DFT results

[PET-OMat-S (machine-learned potential)] TaNbVN3 [P-6], +2% biaxial strain in the (11-20) plane: strain-induced change in total energy = 12.57 meV per atom, mean in-plane stress (negative in compression) = 9.076 GPa
[PBEsol+SOC] NaSb [P4/mmm] (remark: doubtful): average DOS within approximately ±0.2 eV of the Fermi level = 0.303 states/eV per atom
[DFT (PBE)] TiFeO3 [R3m]: mean atomic volume = 14.1 Å^3/atom [experimental value: TiFeO3 (R-3): volume = 10.53 Å³/atom (diffraction)]
[HSE06 hybrid DFT] ordered Mg0.25Zn0.75O [Cm]: calculated energy gap = 2.96 eV [experimental value: Mg0.25Zn0.75O (alloy, wurtzite, P63mc): band gap = 3.8 eV (film, 300 K, optical absorption)]
[DFT (PBE)] PbSnO2 [R3m]: mean atomic volume = 19.2 Å^3/atom
[DFT (PBE)] Al3PAs2 [C222]: effective mass of electrons = 0.31 mₑ
[DFT (PBE)] InSe, sheet, +1.6% uniaxial strain in its plane, at right angles to a shortest lattice vector: mean distance to the closest neighbouring atom = 2.686 Å, vertical distance between the top and bottom atoms = 5.350 Å, minimum first-shell coordination distance d_min of Se = 2.686 Å, d_max from Se to its first coordination shell = 2.696 Å, transverse in-plane strain ε_trans = -0.410 %
[PET-OMat-S+D3(BJ) (machine-learned potential)] AlB3N4 [Imm2], pressurized to 0.5 GPa: mean atomic volume = 10.4 Å^3/atom